## AlNbO7Sc2 in Cm, no. 8, (010)-oriented surface, film thickness 8.9 Å
vdW-DF3-opt1 results
ionization potential: 6.62 eV

## B2PSb in R3m, no. 160, As-for-P substitution (site 2 of 2), site fraction 1/18
vdW-DF-cx results
remark: doubtful: it includes the strain energy of another functional's geometry
ΔE_sub: 0.45 eV

## AuIrMg4RhRu in P2/m, no. 10
optB88-vdW results
remark: doubtful: it includes the strain energy of another functional's geometry
formation energy referenced to the R-3m phases of Mg4Rh2IrAu and Mg4Ru2IrAu: 2.471 meV/atom

## CoIn6 in P4/mmm, no. 123, neutral vacant In site (site 3 of 3), supercell size: 28 atoms
GGA-PBEsol results
N(E) within ~0.4 eV of E_F: 0.581 states/eV per atom

## Ni2W in P6/mmm, no. 191, (10-10)-oriented surface, film thickness 10.5 Å
BEEF-vdW results
work function φ: 5.00 eV

## SeTa2 in P4/nmm, no. 129, freestanding sheet, thickness of 3 layers
r²SCAN+D3(BJ)+SOC results
computed VBM–CBM gap: 0.00 eV
expt.: bulk SeTa2 (P4/nmm): band gap 0 eV (a metal, no gap)

## Ga2InSn in P4/nmm, no. 129, (100)-oriented surface, film thickness 7.4 Å
HSE results
remark: doubtful
N(E) within ~0.2 eV of E_F: 0.295 states/eV per atom

## CaGe4In2Ir4, thin (001)-oriented layer, ca. 13 Å thick, in the ordered crystal's own setting, outermost Ge sites occupied by Si
HSE results
work function φ: 5.00 eV